First-principles data

With r2SCAN, we obtain for Pt$_2$Ge in P6$_3$/mmc, hexagonal an atomic volume of 15.7 Å³ per atom. Calculations on MgTe in F-43m with HSE06+D3 yield a calculated energy gap of 3.34 eV. Experimentally, MgTe (F-43m) has a band gap of 3.67 eV (2 K). With r2SCAN+rVV10, we obtain for Hg$_4$ZnTe$_5$ in R-3m, rhombohedral a DOS near E$_F$ (about ±0.2 eV) of 0.514 states/eV per atom. With PBEsol, we obtain for MnTaMoIr in F-43m, cubic a magnetic moment of 0.73 μB/atom.